{"compound": "Hf3ZrV4Sn4", "space_group": "Amm2", "method": "HSE03", "remark": "doubtful: the cells may differ in a second way, such as a distortion that only some of them made, so their differences needn't come from the stated change", "V/N [Å³ per atom]": 19.2}
{"compound": "LiZr3", "space_group": "Pmmn", "method": "HSE06", "D(E) averaged from about 0.2 eV below to about 0.2 eV above E_F [states/eV per atom]": 0.794}
{"compound": "GaAlAsSb", "space_group": "R3m", "method": "HSE06", "calculated energy band gap [eV]": 0.48}
{"compound": "LiHg2TlSe2O2", "space_group": "C2", "method": "MACE-MPA-0 (machine-learned potential)", "V/N [Å³ per atom]": 21.7}
{"compound": "InAl3P3As", "space_group": "Pmm2", "system": "at 4.5 GPa", "method": "r2SCAN", "remark": "without LO-TO splitting", "highest Γ-point phonon frequency [cm⁻¹]": 471}
{"compound": "FeIn3", "space_group": "P42/mnm", "method": "r2SCAN+rVV10", "V/N [Å³ per atom]": 20.5}
{"compound": "Cr6PdPtN2", "space_group": "Fm-3m", "method": "PBEsol", "D(E) averaged from about 0.4 eV below to about 0.4 eV above E_F [states/eV per atom]": 1.267, "polycrystalline shear modulus in the Voigt-Reuss-Hill approximation [GPa]": 163.7, "Young's modulus (Voigt–Reuss–Hill average) [GPa]": 414.7, "highest Γ-point phonon frequency of the simulation cell [cm⁻¹]": 681.8, "ν (Hill average)": 0.267, "longitudinal sound speed in the polycrystalline material [km s⁻¹]": 7.243}
{"compound": "NaLaVO4", "space_group": "P4/nmm", "method": "PET-OMat-S (machine-learned potential)", "remark": "not the ground state", "second-order elastic constant C44 [GPa]": 44.82, "ν (Hill average)": 0.317, "longitudinal sound speed in the polycrystalline material [km s⁻¹]": 5.834, "transverse wave speed c_T in a polycrystalline solid [km s⁻¹]": 3.019, "Debye temperature from elastic constants [K]": 424.4}
{"compound": "Ti2VAu", "space_group": "P4/mmm", "method": "PBEsol", "remark": "without LO-TO splitting", "highest Γ-point phonon frequency [cm⁻¹]": 277}
{"compound": "Al6P5As", "space_group": "C222", "method": "PBEsol", "remark": "without LO-TO splitting", "highest Γ-point phonon frequency [cm⁻¹]": 443}
{"compound": "MgCdSe2", "space_group": "R3m", "system": "-3.6% uniaxial strain along [0001], other dimensions held", "method": "B3LYP", "calculated energy band gap [eV]": 2.72}
{"compound": "Mn8SeTe7", "space_group": "P3m1", "method": "TASK", "remark": "not the ground state", "largest atomic spin magnetic moment [μB]": 4.618}
{"compound": "MgCd3S3Se", "space_group": "P3m1", "system": "+2.4% biaxial strain in the (0001) plane", "method": "SCAN0", "calculated minimum direct band gap [eV]": 2.945}
{"compound": "In3AlN4", "space_group": "R3m", "method": "HSE06", "E_form [eV/atom]": -0.22}
{"compound": "PbSi5C6", "space_group": "P-4m2", "method": "PET-OMat-S (machine-learned potential)", "V/N [Å³ per atom]": 11.6}
{"compound": "BiInSb2S6", "space_group": "Cm", "method": "RS-DDH+SOC", "calculated energy band gap [eV]": 1.05}
{"compound": "LiGaSTe", "space_group": "Cc", "method": "HSE06", "Debye temperature from elastic constants [K]": 248.5}
{"compound": "AgCuAl", "space_group": "I4mm", "method": "PBEsol", "V/N [Å³ per atom]": 14.1}
{"compound": "ScInAl2O6", "space_group": "P-3m1", "method": "LAK", "average electron effective mass [m_e]": 0.47}
{"compound": "Mg3HgTe4", "space_group": "P-43m", "system": "+1.5% uniaxial strain along [001]", "method": "r2SCAN", "E(ε) − E(0) [meV atom⁻¹]": 0.562, "uniaxial stress (tension positive) [GPa]": 0.358}
{"compound": "gadolinium disilicate", "space_group": "C2/m", "system": "at 5 GPa", "method": "BEEF-vdW", "largest atomic spin magnetic moment [μB]": 6.761}
{"compound": "magnesium boronitride", "space_group": "P4/mmm", "system": "at 10 GPa", "method": "B1WC", "V/N [Å³ per atom]": 9.8, "experiment": "Mg3BN3 (P63/mmc) at ambient pressure: volume 12.46 Å³/atom (diffraction)"}
{"compound": "AgHg2GaTe4", "space_group": "I-42m", "system": "-1.2% biaxial strain in the (001) plane", "method": "HSE06", "calculated minimum direct band gap [eV]": 0.560, "E(ε) − E(0) [meV atom⁻¹]": 1.424, "direction-averaged in-plane stress σ_ip (positive for tension) [GPa]": -0.562}
{"compound": "CsAlSe3", "space_group": "Cc", "system": "-0.8% biaxial strain in the (001) plane", "method": "PBEsol", "remark": "without LO-TO splitting", "highest Γ-point phonon frequency [cm⁻¹]": 396}
{"compound": "ZrAuAl", "space_group": "F-43m", "method": "r2SCAN", "average electron effective mass [m_e]": 0.40}
{"compound": "InGa2BAs4", "space_group": "R3m", "method": "GFN1-xTB (tight binding)", "V/N [Å³ per atom]": 21.6}
{"compound": "selenious anhydride", "space_group": "Pmc21", "system": "+1% uniaxial strain along [010]", "method": "PET-OMAD-S+D3(BJ) (machine-learned potential)", "remark": "without LO-TO splitting", "highest Γ-point phonon frequency [cm⁻¹]": 888}
{"compound": "Sn7Se2Te5", "space_group": "C2/m", "system": "+1.5% shear strain between [100] and [010]", "method": "LDA", "E(ε) − E(0) [meV atom⁻¹]": 1.194, "tangential stress [GPa]": 0.878}
{"compound": "AlSiP", "space_group": "P3m1", "system": "-1.5% uniaxial strain along [0001]", "method": "LDA", "calculated energy band gap [eV]": 0.87}
{"compound": "TaHf4VC3", "space_group": "P3m1", "method": "PET-OMat-S (machine-learned potential)", "frequency of the lowest Γ-point optical mode (negative values denote imaginary frequencies) [cm⁻¹]": 35.00}
{"compound": "Hf5BN4", "space_group": "I4/m", "system": "at 6 GPa", "method": "r2SCAN", "V/N [Å³ per atom]": 11.8}
{"compound": "Cd2Hg4SOTe4", "space_group": "C2", "method": "PBEsol", "E_form [eV/atom]": -0.24}